Calculated properties

formula; symmetry; system; method; remark; maximum zone-center phonon frequency (no LO-TO splitting) [1/cm]; measured
GaAl2P2Sb; P3m1, No. 156; -; PET-OMat-S (machine-learned potential); without LO-TO splitting; 413; -
PbTi2SnO6; P4/mmm, No. 123; pressure: 6 GPa; DFT (PBE); without LO-TO splitting; 718; -
CuScSn2O6; Pmm2, No. 25; -; MACE-MPA-0 (machine-learned potential); without LO-TO splitting; 675; -
Te-I; -; ε_biax = -2.4% in the (0001) plane, all other strains zero; PBE+D3(BJ); without LO-TO splitting; 129; unstrained Te (trigonal, P3121): highest zone-centre phonon = 140 cm⁻¹ (300 K, Raman scattering)
InBAsP; R3m; -; PET-MAD-S 1.6 (machine-learned potential); without LO-TO splitting; 647; -
Ba2GaTaO6; P4/mmm, No. 123; (100) plane strained biaxially by +1.2%; DFT (PBEsol); without LO-TO splitting; 684; -
KSr2AsI2; P-6m2, No. 187; at the lattice parameters of RbSr2AsI2; PET-OMAD-S (machine-learned potential); without LO-TO splitting; 192; -
TiWC; P3m1; at 2.5 GPa; r2SCAN meta-GGA; without LO-TO splitting; 686; -
CdZnO2; Pmc21; +2.25% biaxial strain in the (010) plane; DFT (PBEsol); without LO-TO splitting; 510; -
InS; C2/m; -; PBE+D3(BJ); without LO-TO splitting; 293; InS (Pnnm): highest zone-centre phonon = 317.6 cm⁻¹ (single crystal, 300 K, Raman scattering)
full-Heusler VFe2Al; -; -4.5% strain along [001], no Poisson relaxation; DFT (PBEsol); without LO-TO splitting; 436; -
MgO2; Pa-3, No. 205; (110) plane strained biaxially by +0.5%; DFT-LDA; without LO-TO splitting; 926; -
TiSi; Cmmm, No. 65; ε_biax = +4.5% in the (001) plane, all other strains zero; r2SCAN meta-GGA; without LO-TO splitting; 320; -
anatase TiO2; I41/amd, No. 141; -; SevenNet-0+D3(BJ) (machine-learned potential); without LO-TO splitting; 563; highest zone-centre phonon = 639 cm⁻¹ (anatase, powder, Raman)
Cu3SSe2; P3m1, No. 156; -; SevenNet-l3i5 (machine-learned potential); without LO-TO splitting; 322; -
Sr6CN2S; P4/mmm; -; DFT (PBEsol); without LO-TO splitting; 453; -
ordered In0.5Sc0.5N; C2/m, No. 12; -; PET-MAD-S 1.6+D3(BJ) (machine-learned potential); without LO-TO splitting; 621; -
L12 Pt3Pb; -; -; DFT (PBEsol); without LO-TO splitting; 157; -
ordered Mg0.5Cd0.5S0.5Se0.5; Pmm2, No. 25; -; PET-OMat-S (machine-learned potential); without LO-TO splitting; 315; -
Al3Sn; Pm-3n, No. 223; -; WC; without LO-TO splitting; 330; -
SnMgSeTe; P3m1, No. 156; -; DFT (PBE); without LO-TO splitting; 228; -
Pb2RuHfO6; I4/m, No. 87; -; MACE-MPA-0 (machine-learned potential); without LO-TO splitting; 721; -
rhombohedral WS2; -; (10-10) plane strained biaxially by +2%; SevenNet-l3i5+D3(BJ) (machine-learned potential); without LO-TO splitting; 433; unstrained WS2 (P63/mmc): highest zone-centre phonon = 438.3 cm⁻¹ (powder, 300 K, infrared reflectance)
TaVO5; Pmn21, No. 31; -; PET-OMAD-S+D3(BJ) (machine-learned potential); without LO-TO splitting; 1006; -